First-principles data

We ran DFT (r2SCAN) on KTi2F6 in P4/nmm and found that its net magnetization is 0.33 μ_B/atom.
We ran r2SCAN+rVV10 on As1 Te5 W3 in C2/m and found that its net magnetization is 0.00 μ_B/atom.
When CuAlP2S6 in P-31c is calculated with r2SCAN+rVV10, the net magnetization is 0.00 μ_B/atom.
We ran PBE force theorem, Monte Carlo on cubic perovskite SrFeO3 in Pm-3m (transition: Curie) and found that its force-theorem Curie point is 578 K.
When F7 Sr1 Ta1 in R3m is calculated with PBE0, the net magnetization is 0.00 μ_B/atom.
When ScNi4Si4 in P4/mmm is calculated with DFT (r2SCAN), the formation energy from the elements is -0.46 eV/atom.
We ran DFT (r2SCAN) on rock-salt InSb in Fm-3m and found that its net magnetization is 0.00 μ_B/atom.
When (SCl2)(POCl3) in P21/m is calculated with r2SCAN+D4, the density is 2.01 g/cm³.
When norbergite-type Fe3BO6 is calculated with hybrid DFT (HSE06), the calculated minimum direct band gap is 3.15 eV and the density is 4.77 g/cm³.
When Cl6 Co1 Tc1 in P4/n is calculated with r2SCAN+U, the density is 2.59 g/cm³.
When Fe1 O2 Rb1 in I-4 is calculated with r2SCAN+U, the formation energy from the elements is -1.64 eV/atom.
When Co6 Ga2 S3 Se6 in F222 is calculated with DFT (r2SCAN), the formation energy from the elements is -0.48 eV/atom.
We ran r2SCAN+rVV10 on As1 Cr1 Na1 in Pnma and found that its average volume per atom is 19.5 A^3/atom.
We ran DFT-PBE on Zr3Os4Si2 in P-6 and found that its formation energy from the elements is -0.56 eV/atom.
We ran DFT-PBE on W3 Zr4 in P6/mmm and found that its formation energy from the elements is 0.00 eV/atom.
We ran DFT (r2SCAN) on As1 B2 Tc1 Ti4 in I4/mcm and found that its average volume per atom is 12.9 A^3/atom.
When Mn2(CO3)(SeO3) in Pmc21 is calculated with r2SCANh, the r²SCANh bandgap Eg is 4.54 eV and the offset of the lowest direct bandgap above the fundamental bandgap with the r2SCANh hybrid functional is 0.12 eV.
We ran r2SCAN+U on Cu1 Ni4 O8 in C2/m (remark: the magnetic order is undecided) and found that its maximum on-site magnetic moment is 1.58 Bohr magnetons, its μ_0M_s is 0.09 T and its Fermi-level spin polarization magnitude is 100 %.
When Be2 Os4 Si3 in Amm2 is calculated with DFT (r2SCAN), the calculated band gap is 0.00 eV.
We ran DFT (r2SCAN) on O6 P2 Zn1 in I-42m (ISPIN = 1) and found that its average volume per atom is 18.6 A^3/atom. In the lab, O6 P2 Zn1 (C2/c) shows a volume of 11.31 Å³/atom (diffraction).
When Ni1 S6 Ta3 in P6_322 is calculated with r2SCAN+rVV10, the net magnetization is 0.00 μ_B/atom.
When Pb1 Rb1 S2 Tl1 in P2_1/m is calculated with r2SCAN+rVV10, the modulus of elasticity in shear is 13 GPa and the modulus of elasticity is 33 GPa.
We ran DFT-PBE on Ba2 Bi4 Mg1 Zn3 in P-4m2 and found that its density is 7.19 g/cm³, its energy above the lowest-energy combination of other phases is 48 meV atom⁻¹, its cohesive energy is 2.30 eV/atom and its electronic DOS g(EF) is 0.116 per eV per atom.
When Ca1 H4 Mg1 Ni1 in P2_13 is calculated with G₀W₀@r2SCAN, the minimum direct gap from r²SCAN-based G₀W₀ is 2.88 eV and the lowest direct bandgap relative to the fundamental bandgap (one-shot GW from r2SCAN) is 0.06 eV.
When Ba2 Ce1 O4 in Pbam is calculated with DFT (r2SCAN), the B0 is 94 GPa.
When Ni1 O8 Sb2 Tl1 in Immm is calculated with DFT (r2SCAN), the average volume per atom is 12.0 A^3/atom.
We ran DFT (r2SCAN) on C14 ScRu2 and found that its modulus of elasticity in shear is 51 GPa and its modulus of elasticity is 142 GPa.
We ran hybrid DFT (HSE06) on Ba2LuPaO6 in Fm-3m and found that its calculated minimum direct band gap is 5.40 eV.
When Co2 Se4 Zn1 in C2/m is calculated with DFT (r2SCAN), the density is 6.55 g/cm³, the cohesive energy is 3.34 eV/atom and the electronic DOS g(EF) is 0.119 per eV per atom.
We ran DFT (r2SCAN) on NiAs-type PtSb in P6_3/mmc and found that its formation energy from the elements is -0.43 eV/atom. As measured, it has a formation enthalpy of -105 kJ/mol (298.15 K, direct synthesis calorimetry).
When LuVO3 in Fddd is calculated with r2SCAN+U, the average volume per atom is 12.6 A^3/atom.
We ran r2SCAN+rVV10 on RbNaCu2O4 in Pmmn and found that its modulus of elasticity in shear is 20 GPa and its modulus of elasticity is 51 GPa.